[r2SCAN] RbBeBr2Cl in Cmc2_1, #36: calculated band gap = 5.28 eV
[LDA] ordered In0.5Al0.5N in R-3m, #166, under biaxial strain of +3.6% in the (0001) plane: calculated band gap = 1.55 eV; vs expt.: In0.5Al0.5N (alloy, wurtzite, P63mc): optical gap 2.56 eV (film, sputtered on sapphire, degenerate n-type 10^20-10^21 cm-3, Burstein-Moss shifted)
[HISS] Sr4La2AlInO2 in I4/mmm, on the lattice of Ca4La2AlInO2: calculated band gap = 0.00 eV
[rSCAN] ScPdBi in F-43m, #216, constrained to the LaPdBi lattice: calculated band gap = 0.00 eV
[HSE06] TaIrCoNi in I-4m2, #119: calculated band gap = 0.00 eV
[HSE06] Ba2ZnCuAl6 in R-3m, #166: calculated band gap = 0.00 eV
[HSE06] Sc2MoO6 in I-42m, #121: calculated band gap = 4.67 eV
[PBEsol] Ba3Sc4O9 in R-3, #148: calculated band gap = 3.64 eV
[PBEsol] Hf2WAu in P4/mmm: calculated band gap = 0.00 eV
[HSE06] LiSb3O4Cl2 in Amm2, #38, (100) biaxial strain, ε_∥ = +3%, ε_⊥ = 0: calculated band gap = 2.86 eV
[r2SCAN+rVV10] CoSnSi in F-43m, #216: calculated band gap = 0.00 eV
[SOGGA11] ZrPtCuAl in F-43m, #216: calculated band gap = 0.00 eV
[QSGW] AsP3 in R3: calculated band gap = 1.65 eV
[LDA] TiAu2Zn in P4/mmm, #123, constrained to the ScAu2Zn lattice: calculated band gap = 0.00 eV
[vdW-DF2] ScSbNi2O6 in R3, #146, (11-20) biaxial strain, ε_∥ = -1.5%, ε_⊥ = 0 (remark: not the ground state): calculated band gap = 1.00 eV
[HSE06] MgSrZn2O4 in I-42m, #121: calculated band gap = 3.05 eV
[HSE06] NiSc2S4 in C2/m, #12 (remark: not the ground state): calculated band gap = 2.24 eV
[HISS+SOC] 2H-WS2 in P6_3/mmc, #194: calculated band gap = 1.64 eV; vs expt.: band gap 1.35 eV (2H)
[HSE06] Sr2Mg2SeS3 in Pmm2: calculated band gap = 3.06 eV
[AM05] BeZnCd4Se6 in Cm: calculated band gap = 0.99 eV
[PBEsol0+SOC] Ga5P2As2Sb in R3m: calculated band gap = 1.00 eV
[HSE06] Na2CaGeCl6 in R3, #146, under biaxial strain of -0.75% in the (0001) plane: calculated band gap = 5.07 eV
[mBEEF] TiO2-II in Pbcn, +2.4% uniaxial strain along [010], other dimensions held: calculated band gap = 3.01 eV; vs expt.: TiO2 (Pbcn): band gap 3.18 eV (powder, nanostructure, valence-loss EELS and UV-VIS diffuse reflectance)
[HISS] TiMoS2Te2 in P3m1: calculated band gap = 0.43 eV
[rev-vdW-DF2] 2H-SnS2 in P-3m1, #164: calculated band gap = 1.13 eV; vs expt.: band gap 2.28 eV (single crystal, 300 K, indirect, XPS and IPES)
[PBEsol] NbAs2 in C2/m, #12, under biaxial strain of +3% in the (100) plane: calculated band gap = 0.00 eV; vs expt.: unstrained NbAs2 (C2/m): band gap 0 eV (a metal, no gap)
[r2SCAN] NiRh2Ga3 in P4/mmm, on the lattice of IrRh2Ga3: calculated band gap = 0.00 eV
[rVV10] monoclinic As2Te3, uniaxial strain ∥ [001]: -3%: calculated band gap = 0.34 eV; vs expt.: unstrained As2Te3 (C2/m): band gap 1.0 eV (298 K)
[WC] ordered CaZnSe0.5S1.5 in C2, #5: calculated band gap = 2.13 eV
[PBEsol] Al2TeSe4 in I4/m, #87, (001) biaxial strain, ε_∥ = +2%, ε_⊥ = 0: calculated band gap = 1.38 eV
[MS1] InGa2P3 in I-4m2, #119, (001) biaxial strain, ε_∥ = +2.4%, ε_⊥ = 0: calculated band gap = 1.30 eV
[PBEsol+SOC] MgGa3 in Pm-3m: calculated band gap = 0.00 eV